Simulation summary

[PBE0@PBE] rhombohedral Hf1 N8 Si5 in R-3m: theoretical band-gap energy = 4.0 eV
[MACE-MPA-0 (machine-learned potential)] orthorhombic Ag5 Co1 Sn2 in Pmm2: average volume per atom = 18 Å³/atom
[MACE-MPA-0 (machine-learned potential)] HoAgSe2 in I41/amd: heat of formation = -1.2 eV/atom
[GGA-PBE] orthorhombic Cu1 O1 Sc1 Te1 in Pmm2, +3% biaxial strain in the (001) plane: average volume per atom = 19 Å³/atom
[SevenNet-0+D3(BJ) (machine-learned potential)] monoclinic Bi1 Sb3 Se1 Te5 in Cm, +1.6% biaxial strain in the (010) plane: strain energy E_s = 2.651 meV per atom, ⟨σ_∥⟩ (tension positive) = 0.817 GPa
[PET-OMat-S (machine-learned potential)] monoclinic ordered PtIrSi0.5Ge1.5 in Pm: bulk modulus B_0 = 166 GPa
[PET-OMat-S (machine-learned potential)] S6 Sn2 Ti1, atomically thin sheet, -1.5% biaxial strain in its plane: strain energy E_s = 4.498 meV per atom, mean in-plane stress (σ_xx + σ_yy)/2 (negative in compression) = -1.310 N/m
[GGA-PBE] monoclinic Co1 Ni1 Si2 in P2_1, +2% uniaxial strain along [001], other dimensions held: ⟨d_NN⟩ = 2.351 angstrom, smallest first-neighbour distance of silicon = 2.334 angstrom, distance from silicon to the furthest atom in its first coordination sphere = 2.838 angstrom
[r²SCAN] V3Pb in Pm-3n, on the lattice of V3Ge: ⟨d_NN⟩ = 2.440 angstrom, Pb-site bond length averaged over the 12 nearest neighbours = 2.650 angstrom
[r²SCAN] tetragonal indium monoselenide in I4/mcm, -2% uniaxial strain along [001]: theoretical band-gap energy = 0.2 eV [experiment: unstrained InSe (phase not stated): band gap = 1.32 eV (0 K)]
[DFT-LDA] tetragonal Al2 Co1 Ru1 in P4/mmm: mean density of states in a window of roughly ±0.2 eV centred on E_F = 0.556 states/eV per atom, mean Fermi speed = 4.011 10⁵ m/s
[PBE+D3(BJ)] V3S4Se2 in P-3m1, on the lattice of Sn3S4Se2: net magnetic moment μ = 0.4 μ_B/atom
[PBE+rVV10L] FePd4 in R-3m: net magnetic moment μ = 0.8 μ_B/atom
[PBEsol+U] cubic copper nitride in Pm-3m (remark: without LO-TO splitting): top zone-centre optical mode = 667 cm^-1 [experiment: Cu3N (cubic anti-ReO3, Pm-3m): highest zone-centre phonon = 629.1 cm⁻¹ (film, FTIR reflectivity and transmissivity)]
[CHGNet 0.3.0+D3(BJ) (machine-learned potential)] Li2TaNbO6 in R3: average volume per atom = 11 Å³/atom
[AM05] cubic cesium telluride in Fm-3m: theoretical band-gap energy = 1.9 eV [experiment: Cs2Te (Pnma): band gap = 3.3 eV]
[GGA-PBEsol] InGa6Sb7 in Imm2, +0.75% uniaxial strain along [010]: unit-cell parameter a = 4.366 angstrom, length of lattice vector b = 30.79 angstrom, cell length c = 6.142 angstrom, mass density = 5.574 g/cm³, ⟨d_NN⟩ = 2.663 angstrom, smallest first-neighbour distance of antimony = 2.649 angstrom
[GGA-PBEsol] trigonal K2 O9 W3 in P-3m1, -1% uniaxial strain along [11-20]: average transverse strain = 0.287 %
[r²SCAN+rVV10] cubic Ag1 Pt3 in Pm-3m, on the lattice of AgAl3 (remark: doubtful): mean Fermi speed = 3.884 10⁵ m/s
[PBE+U] PbV3O7 in P21/m: net magnetic moment μ = 0.3 μ_B/atom
[PBE+U] hexagonal Gd1 Ge1 Ni5 in P6_3/mmc: average volume per atom = 14 Å³/atom
[SevenNet-0 (machine-learned potential)] hexagonal N6 Nb5 Ta1 in P-6m2, at 5 GPa: average volume per atom = 11 Å³/atom
[GGA-PBEsol] rhombohedral Co1 Ge2 Pd1 Si2 in R-3m: mean density of states in a window of roughly ±0.2 eV centred on E_F = 0.267 states/eV per atom
[GGA-PBEsol] rhombohedral Ag1 Cl2 Cu1 in R-3m: heat of formation = -0.3 eV/atom